compound	symmetry	system	experiment	theory	remark	result
Sr2NiCuAs2	P-6m2	-	-	PBEsol+DMFT	-	largest lasting moment of a d shell in the paramagnet 0.185 μB; largest instantaneous moment of a d shell 0.944 μB; mass enhancement of the quasiparticles 1.468
Pb6SiSe8	#216	-	-	HSE12	-	calculated band gap 2.7 eV
NaSe	Cmce	-	-	r2SCAN meta-GGA	doubtful: it relaxed to a cell whose proportions differ from the given one's by over 8%	calculated smallest direct gap 1.523 eV
SiCl4	#217	-	-	PBEsol+D3(BJ)	-	calculated band gap 5.4 eV
tetradymite (Bi2Te2S)	#166	-	-	rev-vdW-DF2	-	formation energy -0.3 eV per atom
HfTaNb2S8	C2/m	-	-	r2SCAN+D3(BJ)	-	volume 20 Å³ per atom
CuAl2S3I	#8	+4.5% uniaxial deformation along [100]	-	r2SCAN meta-GGA	-	volume 23 Å³ per atom
UWB4	Cmmm	-	-	DFT (PBEsol)	doubtful: the average over energy may be far from the value at the Fermi level itself, and can even change the other way	density of states within about 0.4 eV of the Fermi level 0.797 states/eV per atom
RePt3S8	#12	-	-	rev-vdW-DF2	-	density of states within about 0.4 eV of the Fermi level 0.382 states/eV per atom
Ba2DyBiO6	#225	under 4 GPa	Ba2DyBiO6 (Fm-3m) at ambient pressure: a = 8.583 Å (diffraction)	DFT (PBEsol)	-	lattice constant a 8.502 Å; density 8.020 g/cm³; mean distance to the nearest neighbour 2.289 Å
Cr5Te4	#87	-	-	MACE-MPA-0 (machine-learned potential)	-	lowest optical phonon at the zone centre (negative if imaginary) 71.56 cm⁻¹
Fe3Al	Fm-3m	+0.75% uniaxial strain along [110]	unstrained Fe3Al (Fm-3m): band gap = 0 eV (metallic, no gap)	HSEsol	-	calculated band gap 0.0 eV